Simulation summary

Q: What does TM give for L12 VCo3 ((001) in-plane biaxial strain of +1.6%)?
A: The volume is 10.7 A^3/atom.
In the lab, unstrained VCo3 (P6/mmm) shows a volume of 11.21 Å³/atom (diffraction).

Task: estimate the rev-vdW-DF2 result for ZnBrI (P63mc) (at 4 GPa).
Answer: volume 25.4 A^3/atom

Task: estimate the r2SCAN result for ordered TiSi0.5Ge0.5 (C2/m) ((100) in-plane biaxial strain of -1%).
Answer: volume 15.1 A^3/atom

Task: estimate the HSE06 result for ordered Ta1.5Nb0.5O5 (Cm) ((001) in-plane biaxial strain of -1.6%).
Answer: volume 13.4 A^3/atom

Task: estimate the PET-OMAD-S (machine-learned potential) result for Au4Ag2Bi3 (C2/m).
Answer: volume 21.4 A^3/atom

Q: What does PBEsol give for Pb2GeS3 (Amm2)?
A: The volume is 22.9 A^3/atom.

Task: estimate the PET-OMat-S (machine-learned potential) result for Fe2Mn (C2/m) (+3% [010] uniaxial strain).
Answer: volume 11.2 A^3/atom

Task: estimate the PET-OMAD-S (machine-learned potential) result for MgAg2SnSe4 (I-42m) (+0.75% biaxial strain in the (110) plane).
Answer: volume 26.9 A^3/atom

Q: What does SOGGA give for CoPt7 (I4/mmm) ((001) in-plane biaxial strain of -0.8%)?
A: The volume is 14.3 A^3/atom.

Task: estimate the PET-OMat-S (machine-learned potential) result for LiAlS2 (R-3m).
Answer: volume 19.7 A^3/atom

Task: estimate the r2SCAN+SOC result for ZrAu3 (Pmmn).
Answer: volume 18.1 A^3/atom

Task: estimate the HSE06+D3 result for C10H10Au2Cl2N2O2 (P-1).
Answer: volume 13.0 A^3/atom
When it is measured, the volume is 12.81 Å³/atom (150 K, diffraction).